the Zr-Ti-Co-Ag compound Zr$_5$Ti$_3$Co$_2$Ag$_6$ (I4mm) (5 GPa) was studied in EAM (force field), where its mean atomic volume equals 17.6 Å³/atom. strontium calcium magnesium oxide (SrCaMg$_4$O$_6$) (C2/m) (+1.5% (001) biaxial strain) was studied in HSE06+BSE, where its 589 nm refractive index with excitonic contributions included equals 1.938. Within PET-OMAD-S (machine-learned potential), trichromium dicarbide (Cr$_3$C$_2$) (P4/mbm) (+1.5% (110) biaxial strain) is found to have a strain-induced change in total energy of 5.997 meV atom⁻¹ and a ⟨σ$_∥$⟩ (tension positive) of 7.737 GPa. the Fe-Ir compound FeIr$_3$ (Pm$\bar{3}$m) (uniaxial strain ε = +0.8% along [001]) was studied in PBEsol+SOC, where its density of states within about 0.4 eV of the Fermi energy equals 1.094 states/eV per atom, its largest atomic spin magnetic moment equals 2.240 μB and its maximum absolute local orbital moment equals 0.105 μB. zirconium antimonide (Zr$_5$Sb$_4$) (P6$_3$/mcm) was studied in r²SCAN, where its cell parameter a equals 8.816 angstrom, its c-axis length equals 5.958 angstrom, its mass per unit volume equals 7.811 g cm⁻³ and its mean NN distance equals 2.913 angstrom. Within LDA (VWN), the Au-Zn-Cu compound Au$_{12}$Zn$_3$Cu (Im$\bar{3}$m) (+2.4% (001) biaxial strain) (remark: doubtful: the k-mesh, or the interpolation on it, may be too coarse) is found to have a density of states within about 0.4 eV of the Fermi energy of 0.328 states/eV per atom. scheelite-type yttrium vanadate was studied in GGA-PBEsol, where its E$_{form}$ equals -3.09 eV atom⁻¹. Within OFR2, Fe5Ir (P4/mmm) is found to have a computed energy band gap of 0.00 eV. magnesium cadmium mercury sulfide (MgCd$_2$HgS$_4$) (P3m1) (lattice parameters set to MgCd$_2$HgSe$_4$ values) was studied in TM, where its computed E$_g$ (direct) equals 0.737 eV. lithium gold antimonide (Li$_4$Au$_3$Sb) (I4/mmm) was studied in r²SCAN, where its lowest zone-centre optic mode frequency (negative when imaginary) equals 48.96 cm^-1. Within PET-OMat-S (machine-learned potential), the Mg-Sc-Co compound MgSc$_2$Co (P4/mmm) is found to have a bulk modulus of 62 GPa. cesium rubidium cadmium fluoride (CsRb$_2$CdF$_5$) (Immm) (-2.25% (100) biaxial strain) was studied in WC, where its computed energy band gap equals 4.33 eV. barium strontium ruthenium sulfide (Ba$_2$SrRuS$_6$) (I4/m) was studied in MACE-MPA-0 (machine-learned potential), where its mean atomic volume equals 25.7 Å³/atom. Within r2SCAN+D3(BJ), C$_2$H$_3$HgClN (P2$_1$/m) is found to have a density of states within about 0.4 eV of the Fermi energy of 0.076 states/eV per atom. When unstrained BeO (P63mc) is measured, the band gap is 10.4 eV. wurtzite beryllia (uniaxial strain ε = -3.6% along [1$\bar{1}$00]) was studied in HSE12s, where its computed energy band gap equals 10.13 eV. hafnium niobium nitride (Hf$_3$Nb$_4$N$_7$) (C2/m) was studied in vdW-DF-C09, where its mean atomic volume equals 11.1 Å³/atom. the Ni-Ag-Al compound Ni$_2$AgAl$_5$ (Imm2) was studied in r²SCAN, where its cell parameter a equals 3.689 angstrom, its lattice parameter b equals 3.856 angstrom, its c-axis length equals 15.68 angstrom, its mass per unit volume equals 5.364 g cm⁻³ and its mean NN distance equals 2.578 angstrom. Within GGA-PBEsol, ZrNi4Sb (F-43m) (+1.2% biaxial strain in the (001) plane) is found to have a total magnetic moment per atom of 0.16 Bohr magnetons per atom. cadmium manganese telluride (CdMnTe$_2$) (Cm) (+1% (001) biaxial strain) was studied in GGA-PBEsol, where its total magnetic moment per atom equals 0.00 Bohr magnetons per atom. the Mo-Co-Al compound Mo$_2$Co$_3$Al (Cmmm) (2 GPa) was studied in GGA-PBEsol, where its density of states within about 0.2 eV of the Fermi energy equals 0.797 states/eV per atom. Within SevenNet-0 (machine-learned potential), KScBi2O6 (R3) is found to have a mean atomic volume of 15.5 Å³/atom. As measured, unstrained Li2CN2 (I4/mmm) has a volume of 11.78 Å³/atom (diffraction). Li2CN2 (I4/mmm) (-1% biaxial strain in the (001) plane) was studied in GGA-PBEsol, where its mean atomic volume equals 11.5 Å³/atom. Experimentally, unstrained CdO (Fm-3m) has a volume of 12.94 Å³/atom (diffraction). Within GGA-PBEsol, rocksalt cadmium(II) oxide (+2% (001) biaxial strain) is found to have a mean atomic volume of 13.1 Å³/atom. the Zr-V-Fe compound Zr$_2$VFe$_3$ (R$\bar{3}$m) (UUD spin structure) was studied in PBEsol+SOC, where its total magnetic moment per atom equals 0.00 Bohr magnetons per atom. ZrNbSi2As2 (P4mm) was studied in WC, where its density of states within about 0.2 eV of the Fermi energy equals 0.262 states/eV per atom. Sr2LiAuO4 (P4/mmm) was studied in GGA-PBEsol, where its Hill-averaged shear modulus G$_H$ equals 50.81 GPa, its E$_{VRH}$ equals 129.8 GPa, its polycrystalline Poisson's ratio ν (Hill average) equals 0.277, its longitudinal sound velocity v$_l$ (polycrystalline) equals 4.959 km/s and its aggregate shear-wave velocity V$_S$ equals 2.753 km/s. Within r2SCAN+D4, C8H8N2O2 (C2/c) (at 1.5 GPa) is found to have a direction-averaged hole mass m$_h$ (harmonic mean) of 2.819 m0. Within r2SCANh, dilead trioxide (Pb$_2$O$_3$) (R$\bar{3}$) is found to have a computed E$_g$ (direct) of 2.454 eV. Within HSE06+BSE, lithium tantalum oxide (Li$_7$TaO$_6$) (R3) ([0001]–[11$\bar{2}$0] shear strain: +2.25%) is found to have a median ħω of optical transitions of 8.669 eV. Within rev-vdW-DF2, lutetium sesquiselenide (Lu$_2$Se$_3$) (R$\bar{3}$m) is found to have a mean atomic volume of 28.2 Å³/atom. InAu2Sb (P21/m) was studied in GGA-PBEsol, where its mean atomic volume equals 21.3 Å³/atom. Rh$_4$Co$_2$In$_2$BC (I4/mmm) was studied in r²SCAN, where its mean atomic volume equals 13.1 Å³/atom.